SnSi₂O₆ [#5], uniaxial [100] strain of -3% by DFT (PBEsol) → cell volume per atom 13.9 Å³ per atom
HfV3Si8 [Amm2] by DFT (PBE) → density of electronic states g(E) within roughly 0.4 eV on either side of the Fermi level 0.545 states/eV per atom
Ir₃RuO₈ [#148] by SevenNet-0 (machine-learned potential) → bulk modulus B_0 271 GPa
ordered NbW₀.₅Mo₀.₅S₃Se, 2D slab, +1.5% in-plane biaxial strain by DFT (PBEsol) → WF 5.98 eV
AlInO₃ [#155] by SevenNet-l3i5 (machine-learned potential) → VRH shear modulus G 83.84 GPa, E_Hill 219.2 GPa, C11 333.6 GPa, C12 165.8 GPa, C13 111.8 GPa, C33 277.3 GPa
Ti₃SiC₄ [#215] by PET-OMat-S (machine-learned potential) → VRH shear modulus G 46.04 GPa, E_Hill 126.2 GPa, C11 206.2 GPa, C12 141.0 GPa, C44 58.03 GPa, polycrystalline Poisson's ratio ν (Hill average) 0.371
Ge3C [P2/m] by DFT (PBEsol) (remark: doubtful: it includes the strain energy of another functional's geometry) → E_form 0.53 eV/atom
InScYN₃ [#156] by GW (G0W0 from LDA) → calculated E_g 2.19 eV
Li₂HCl [#166], uniaxial [1-100] strain of +3% by MACE-MPA-0 (machine-learned potential) → cell volume per atom 13.5 Å³ per atom
MoTaSeTe₃, 2D slab, ΔL/L_0 = +2% along the in-plane direction orthogonal to a shortest lattice vector, other dimensions clamped by DFT (PBEsol) (remark: doubtful) → WF 4.93 eV
cupric selenide, 2D slab by DFT (PBE) → WF 5.68 eV
Ga₃N₂Sb [#119] by DFT (PBEsol) → theoretical density 6.133 g/cc, average nearest-neighbor distance 2.131 Å, unit-cell parameter a 3.148 Å, c-axis length 19.61 Å, mean distance d_avg of the 4 nearest atoms from the N site 1.954 Å
Sn₂Ag₅Zr [#25], -2% (100) biaxial strain by DFT (PBEsol) → density of electronic states g(E) within roughly 0.2 eV on either side of the Fermi level 0.445 states/eV per atom, total energy per atom referenced to zero strain 7.837 meV/atom, mean biaxial stress (tension positive) -3.409 GPa
La2Al3Pb [Pmm2] by DFT (PBEsol) → lowest zone-centre optic mode frequency (negative when imaginary) 19.95 1/cm
C11b tungsten silicide, -1.6% (001) biaxial strain by DFT (PBE) → lattice strain perpendicular to the (001) planes 0.609 %
ordered InP₀.₂₅As₀.₅Sb₀.₂₅ [#160], +3% (0001) biaxial strain by GFN1-xTB (tight binding) → total energy per atom referenced to zero strain 12.73 meV/atom, mean biaxial stress (tension positive) 2.306 GPa
ordered In₀.₅Al₀.₅P₀.₅Sb₀.₅ [#25], 1 GPa by revTPSS → calculated E_g 0.00 eV
Zn₃CoCsF₉ [#188] by r2SCAN meta-GGA → magnetization M 0.21 μB per atom
manganese germanium nitride [#156], -1% (0001) biaxial strain by DFT-LDA (remark: not the ground state) → density of electronic states g(E) within roughly 0.2 eV on either side of the Fermi level 0.519 states/eV per atom, Fermi-surface average of v_F 2.374 10⁵ m/s, spin polarization near the Fermi level -50.91 %, largest atomic spin magnetic moment 1.937 Bohr magnetons [experiment: unstrained MnGeN2 (Pna21): ordered moment = 3.5 μB (for Mn, 298 K)]
AlCu₆Ge [#25] by DFT (PBEsol) → longest Cu–X distance (X = first-shell neighbor) 2.623 Å
ordered Sn₀.₅Si₀.₅O₂ [#216] by PBE0@PBE → calculated min. direct gap 5.466 eV
lutetium orthotantalate [#31], in the ScTaO₄ lattice by DFT (PBEsol) → electron band mass 1.01 m_e
B2 ZrRu [Pm-3m] by SCAN → bulk modulus B_0 196 GPa
cubic tricesium antimonide, 0.5 GPa by r2SCAN meta-GGA → calculated min. direct gap 1.504 eV [experiment: Cs3Sb (alloy, Fd-3m) at ambient pressure: band gap = 1.6 eV (300 K)]